Calculated properties

Calculations on PbSnSeTe [No. 123] (+1.2% biaxial strain in the (001) plane) with PET-OMat-S (machine-learned potential) yield a volume of 32.5 Å³/atom.
With DFT-PBE, we obtain for the Ca-Mn-Pb compound CaMn2Pb2 [No. 139] (spins ferromagnetic) a volume of 25.5 Å³/atom.
Calculations on CsCl-type CoAl with DFT (r2SCAN) yield a volume of 11.2 Å³/atom.
With DFT-PBE, we obtain for ordered Ta0.5Nb0.5C [No. 187] a volume of 13.2 Å³/atom.
With optB88-vdW, we obtain for WMoS3Se [No. 156] a volume of 19.0 Å³/atom.
With DFT-PBE, we obtain for Ba3HfTi2O9 [P4/mmm] (+1% uniaxial strain along [001]) a volume of 13.7 Å³/atom.
Calculations on BaPbTi2O6 [P4/mmm] with optB88-vdW yield a volume of 12.7 Å³/atom.
With DFT-PBEsol, we obtain for Ti2NbCN2 [P3m1] a volume of 9.9 Å³/atom.
Calculations on RbKAl2F8 [Cmmm] with r2SCAN+rVV10 yield a volume of 13.1 Å³/atom.
With rev-vdW-DF2, we obtain for CsLi2Cl3 (cesium lithium chloride) [No. 63] a volume of 26.4 Å³/atom.
With DFT-PBE, we obtain for ordered In0.25Ga0.75N [No. 8] (+0.5% biaxial strain in the (100) plane) a volume of 12.9 Å³/atom.
Calculations on KBiHf2O6 [Pmm2] (-1.5% uniaxial strain along [010]) with SCAN yield a volume of 13.8 Å³/atom.
With DFT-PBE, we obtain for cubic BaTiO3 [No. 221] (+1.2% biaxial strain in the (001) plane) a volume of 13.3 Å³/atom. As measured, unstrained BaTiO3 (Pm-3m) has a volume of 12.87 Å³/atom (diffraction).
With MACE-MPA-0 (machine-learned potential), we obtain for KLaSn2O6 (potassium lanthanum tin oxide) [No. 123] a volume of 13.8 Å³/atom.
With MACE-MPA-0 (machine-learned potential), we obtain for PtNiSi [Pm] a volume of 13.1 Å³/atom.
Calculations on BaYMn2O5 [P4/nmm] with PBE+U yield a volume of 13.6 Å³/atom. When BaYMn2O5 (P4/nmm) is measured, the volume is 13.08 Å³/atom (diffraction).
With DFT (r2SCAN), we obtain for La3NbO7 [Cmcm] (-1.2% biaxial strain in the (001) plane) a volume of 14.7 Å³/atom. In the lab, unstrained La3NbO7 (Cmcm) shows a volume of 15.01 Å³/atom (diffraction).
Calculations on In2AlN2As [No. 6] (+1.6% biaxial strain in the (010) plane) with MACE-MPA-0 (machine-learned potential) yield a volume of 17.6 Å³/atom.
With DFT-PBE, we obtain for PtPd2NiSi4 (platinum palladium nickel silicide) [No. 6] (+0.75% uniaxial strain along [010]) a volume of 14.5 Å³/atom.
With PET-OMat-S (machine-learned potential), we obtain for half-Heusler LaPtBi [F-43m] a volume of 28.2 Å³/atom.
With DFT-PBEsol, we obtain for MnGe [P213] a volume of 12.8 Å³/atom.
Calculations on Si3C [P-4m2] with DFT-PBEsol yield a volume of 14.6 Å³/atom.
Calculations on WReS2Se2 [No. 156] with PBE+D3(BJ) yield a volume of 18.5 Å³/atom.
Calculations on ordered Mg0.125Zn0.875O [No. 156] (-2% biaxial strain in the (0001) plane) with DFT-PBEsol yield a volume of 11.6 Å³/atom.
Calculations on YbReMnSb2 (ytterbium rhenium manganese antimonide) [No. 156] (at 2 GPa) with CHGNet 0.3.0 (machine-learned potential) (remark: doubtful: it relaxed to a cell whose proportions differ from the given one's by over 8%) yield a volume of 22.2 Å³/atom.
Calculations on AuSe2NbO7 [Cmcm] with r2SCAN+D3(BJ) yield a volume of 13.9 Å³/atom.
Calculations on TiN (titanium nitride) with DFT-PBEsol yield a volume of 9.4 Å³/atom. Experimentally, it has a volume of 9.51 Å³/atom (diffraction).
Calculations on MoN (molybdenum nitride) [No. 194] with PET-OMat-S (machine-learned potential) yield a volume of 10.1 Å³/atom. Experiment gives MoN (P63mc) a volume of 10.01 Å³/atom (diffraction).
Calculations on Ag2CO3 [No. 12] with DFT-PBEsol yield a volume of 12.6 Å³/atom. Measurements on Ag2CO3 (P21/m) find a volume of 12.57 Å³/atom (diffraction).
Calculations on Mg6S5Te [No. 156] with PET-OMat-S (machine-learned potential) yield a volume of 24.7 Å³/atom.
With SevenNet-0 (machine-learned potential), we obtain for CuNi2O3 (copper nickel oxide) [No. 139] a volume of 9.3 Å³/atom.
With MACE-MPA-0 (machine-learned potential), we obtain for NaBaZrBiO6 [F-43m] a volume of 15.1 Å³/atom.